{"compound": "ordered Mg0.25Cd0.75O", "space_group": "Cmmm, orthorhombic", "method": "PBEsol", "atomic volume [Å³/atom]": 12.2}
{"compound": "ordered Cd0.2Zn0.8Se0.8Te0.2", "space_group": "Imm2, orthorhombic", "system": "P = 2 GPa", "method": "Stillinger-Weber (force field)", "atomic volume [Å³/atom]": 24.1}
{"compound": "ordered MgSe0.5Te0.5", "space_group": "I-42d, tetragonal", "system": "P = 6 GPa", "method": "PET-MAD-S 1.6 (machine-learned potential)", "atomic volume [Å³/atom]": 26.5}
{"compound": "BeTe (beryllium telluride)", "space_group": "F-43m, cubic", "system": "-1.5% axial strain in the [001] direction", "method": "TM", "atomic volume [Å³/atom]": 21.8}
{"compound": "Au2SnSb", "space_group": "R-3m", "method": "rMS-RPBEl", "atomic volume [Å³/atom]": 22.8}
{"compound": "ordered Hg0.5Cd0.5S0.75Te0.25", "space_group": "R3m, rhombohedral", "method": "HISS", "atomic volume [Å³/atom]": 27.4}
{"compound": "scheelite-type strontium molybdate", "method": "PET-MAD-S 1.6 (machine-learned potential)", "atomic volume [Å³/atom]": 14.6, "measured": "volume 14.71 Å³/atom (diffraction)"}
{"compound": "CaPb2SnTe4", "space_group": "P4/mmm", "system": "+1.2% biaxial strain in the (001) plane", "method": "TPSS", "atomic volume [Å³/atom]": 34.8}